DFT results

tetragonal copper titanium selenide Cu4TiSe4 [I-42m] was studied in PET-OMat-S (machine-learned potential), where its average volume per atom equals 20.2 Å3/atom.
triclinic MgBiSbF12 [P1] (ε_biax = +1.5% in the (001) plane) was studied in HSE12, where its calculated band gap equals 5.60 eV.
Within optB86b-vdW, rhombohedral ordered Si0.5Ge0.1Sn0.4 [R3m] is found to have a DOS within ~0.2 eV of EF of 0.028 states/eV per atom.
BaMgCu2P2 [P-3m1] (-1% biaxial strain in the (11-20) plane) was studied in HSE, where its strain energy equals 1.847 meV per atom and its average of the two in-plane principal stresses (tension taken as positive) equals -1.609 GPa.
orthorhombic ordered In0.5Ga0.5P0.75Sb0.25 [Cmm2] was studied in optB88-vdW, where its average volume per atom equals 26.1 Å3/atom.
Within HSE, RbH [Pm-3m] (remark: without LO-TO splitting) is found to have an ω_max(Γ) of 361 cm⁻¹.
monoclinic Mg2Cd4TeSSe4 [C2/m] (ε_biax = -2.25% in the (001) plane) was studied in SevenNet-l3i5 (machine-learned potential), where its strain energy equals 7.527 meV per atom and its average of the two in-plane principal stresses (tension taken as positive) equals -2.356 GPa.
tetragonal Mo5NbRh2 intermetallic [P-4m2] was studied in r²SCAN-L, where its average volume per atom equals 15.7 Å3/atom.
Ge2Si3 [R3m] was studied in GGA-PBEsol (remark: without LO-TO splitting), where its ω_max(Γ) equals 483 cm⁻¹.
hexagonal Ta2Al intermetallic [P63/mmc] was studied in PET-OMat-S (machine-learned potential), where its lowest optical-branch frequency at the BZ center (negative for an imaginary mode) equals 22.66 cm⁻¹.
monoclinic AlGa3SnSb2Te [Cm] was studied in r²SCAN, where its D_calc equals 5.099 g/cm^3, its mean distance to the closest neighbouring atom equals 2.643 angstrom, its lattice parameter a equals 8.727 angstrom, its b equals 8.733 angstrom, its c lattice constant equals 7.568 angstrom and its β (conventional cell) equals 124.9 degrees.
Within GGA-PBEsol, cubic SrLaAuIn intermetallic [F-43m] is found to have an elastic tensor component C44 of 24.54 GPa, an isotropically averaged Drude plasma energy of 4.377 eV, a ρ0λ averaged over transport directions of 14.72 10⁻¹⁶ Ω m², a Poisson's ratio (Voigt–Reuss–Hill average) of 0.347, a longitudinal sound speed in the polycrystalline material of 3.064 km/s and a transverse wave speed cT in a polycrystalline solid of 1.484 km/s.
trigonal calcium aluminum carbide CaAl2C2 [P-3m1] (external pressure of 4 GPa) was studied in M06-SX, where its calculated band gap equals 1.75 eV.
orthorhombic ordered Cd0.75Hg0.25Se0.25Te0.75 [Amm2] was studied in PET-MAD-S 1.6 (machine-learned potential) (remark: without LO-TO splitting), where its ω_max(Γ) equals 168 cm⁻¹.
Ti3NiRh2 [P4/mmm] was studied in vdW-DF-cx, where its DOS within ~0.2 eV of EF equals 1.287 states/eV per atom.
monoclinic ordered Cu2ZrSe1.5S1.5 [Cm] was studied in AM05 (remark: doubtful: it includes the strain energy of another functional's geometry), where its formation energy per atom equals -0.78 eV/atom.
Within GGA-PBEsol, Ta2Cu [I4/mmm] (on the lattice of Ta2Pt) is found to have a calculated band gap of 0.00 eV.
LaYTe2F2 [P2/m] was studied in PET-MAD-S 1.6 (machine-learned potential), where its average volume per atom equals 26.5 Å3/atom.
CrB-type VB was studied in PBEsol+DMFT, where its largest paramagnetic-state d-shell local moment at long times equals 0.074 Bohr magnetons, its maximum instantaneous local moment of a d shell equals 1.761 Bohr magnetons and its quasiparticle mass enhancement equals 1.178.
Within r²SCAN+SOC, tetragonal Zr2Au3 intermetallic [P4/nmm] is found to have a DOS within ~0.2 eV of EF of 0.407 states/eV per atom.
cubic potassium barium mercury arsenide KBaHgAs [F-43m] was studied in r²SCAN (remark: without LO-TO splitting), where its ω_max(Γ) equals 129 cm⁻¹.
Within PET-OMAD-S (machine-learned potential), tetragonal FeNi3Al4 intermetallic [P4/mmm] (ε_biax = -1.2% in the (100) plane) (remark: without LO-TO splitting) is found to have an ω_max(Γ) of 404 cm⁻¹.
B-V2O5 [C2/c] (ε_biax = +3% in the (010) plane) was studied in GGA-PBEsol, where its average volume per atom equals 10.5 Å3/atom. Experimentally, unstrained V2O5 (Pmmn) has a volume of 12.91 Å³/atom (diffraction).
monoclinic CaAgI2Br [C2] was studied in r²SCAN, where its ⟨ε∞⟩ equals 4.161 and its n∞ (orientational average) equals 2.040.
Within PET-OMat-S (machine-learned potential), monoclinic gadolinium tantalum oxide GdTaO4 [P2/c] (+1.5% shear, axes [010] and [100]) (remark: without LO-TO splitting) is found to have an ω_max(Γ) of 780 cm⁻¹.
trigonal Se [P3121] was studied in LDA (VWN) (remark: doubtful: it includes the strain energy of another functional's geometry), where its ΔE (vs. C2/c phase) equals -132.2 meV per atom.
monoclinic ordered PbS0.6Se0.4 [C2/m] was studied in PET-OMAD-S (machine-learned potential) (remark: without LO-TO splitting), where its ω_max(Γ) equals 192 cm⁻¹.
Si3Ge7 [R3m] (-2% biaxial strain in the (0001) plane) was studied in AM05, where its average volume per atom equals 21.5 Å3/atom.
Within GGA-PBEsol, orthorhombic lead titanium tin oxide PbTi2SnO6 [Amm2] (ε_biax = +3.6% in the (001) plane) (remark: doubtful) is found to have a ⟨ε∞⟩ of 7.379 and a n∞ (orientational average) of 2.716.
V2CuC [R-3m] was studied in mBEEF (remark: doubtful: it includes the strain energy of another functional's geometry), where its formation energy per atom equals -0.24 eV/atom.
orthorhombic AgZn2Al intermetallic [Pmmn] was studied in PET-OMAD-S (machine-learned potential), where its arithmetic mean of the Voigt and Reuss shear moduli equals 20.30 GPa, its Young's modulus (Voigt–Reuss–Hill average) equals 56.46 GPa, its Poisson's ratio (Voigt–Reuss–Hill average) equals 0.391, its longitudinal sound speed in the polycrystalline material equals 3.936 km/s, its transverse wave speed cT in a polycrystalline solid equals 1.668 km/s and its Debye temperature from elastic constants equals 227.1 K.
Within PBEsol+DMFT, monoclinic Sc2VPd3 intermetallic [P2/m] is found to have a largest paramagnetic-state d-shell local moment at long times of 3.255 Bohr magnetons and a maximum instantaneous local moment of a d shell of 3.456 Bohr magnetons.